Calculated properties

Within rev-vdW-DF2, a sheet of Po3Bi2 (two layers, parallel, Po over a deeper Po) is found to have a CBM depth below vacuum of 4.8 eV.
Within MACE-MPA-0 (machine-learned potential), Zr<sub>2</sub>Ir<sub>3</sub>Ni<sub>3</sub> (space group Pmmm, No. 47) is found to have a cell volume per atom of 15 Å^3/atom.
Within EAM (force field), FeCoPd3 (space group R3m) is found to have a C44 of 50.64 GPa, a largest normal-mode wavenumber at the simulation cell's Brillouin-zone center of 250.7 cm^-1, an isotropic Poisson ratio (VRH) of 0.358, a longitudinal wave speed c<sub>L</sub> in a polycrystal of 4.984 km/s, an isotropic aggregate V<sub>S</sub> of 2.342 km/s and an elastic-constant Debye temperature T<sub>D</sub> of 329.1 K.
Within TPSS, A-type Lu2O3 (space group P-3m1) is found to have a hole effective mass (harmonic mean over directions) of 0.793 m₀.
LaCoInGaBi (space group Pmmm) (1 + 1 superlattice) was studied in HSEsol, where its cell volume per atom equals 23 Å^3/atom.
Pb<sub>3</sub>SnS<sub>2</sub>Te<sub>2</sub> (space group Cm, No. 8) was studied in LDA (VWN), where its calculated band gap equals 0.6 eV.
Within SCAN, LaAg<sub>2</sub>Pb<sub>2</sub> (space group I4/mmm, No. 139) is found to have a DOS within ~0.4 eV of E<sub>F</sub> of 0.302 states/eV per atom.
Nb<sub>2</sub>NiPt (space group P2/m, No. 10) (superlattice with 4/4 periodicity) was studied in PBEsol, where its formation enthalpy equals -0.4 eV per atom.
CaCoAuSiGe (space group Imm2, No. 44) (superlattice with 3/3 periodicity) was studied in r2SCAN (remark: doubtful), where its cell volume per atom equals 18 Å^3/atom.
Within SevenNet-0 (machine-learned potential), Ru<sub>2</sub>BiSb (space group Pmc2<sub>1</sub>, No. 26) (superlattice with 1/1 periodicity) is found to have a cell volume per atom of 20 Å^3/atom.
TaIr (space group P4/mmm, No. 123) was studied in HSE06, where its calculated band gap equals 0.0 eV.
TaTiSi<sub>2</sub> (space group Pmc2<sub>1</sub>, No. 26) (superlattice with 2/2 periodicity) was studied in SCAN, where its DOS within ~0.4 eV of E<sub>F</sub> equals 0.481 states/eV per atom.
Within RPA@r2SCAN, In<sub>2</sub>AsP (space group P4/mmm, No. 123) (superlattice with 1/1 periodicity) is found to have a formation enthalpy of -0.1 eV per atom.
Within PET-OMat-S (machine-learned potential), HfTiFe<sub>4</sub>Al<sub>2</sub> (space group P4/mmm, No. 123) (superlattice with 1/1 periodicity) is found to have a cell volume per atom of 13 Å^3/atom.
SiGeSe<sub>2</sub>S<sub>2</sub> (space group P2<sub>1</sub>, No. 4) (superlattice with 2/2 periodicity) was studied in rVV10, where its cell volume per atom equals 26 Å^3/atom.
Within PBEsol0, rock salt zinc monoxide (space group Fm-3m, No. 225) is found to have a cell volume per atom of 10 Å^3/atom. In experiments on ZnO (P63mc), the volume is 11.90 Å³/atom (293 K, diffraction).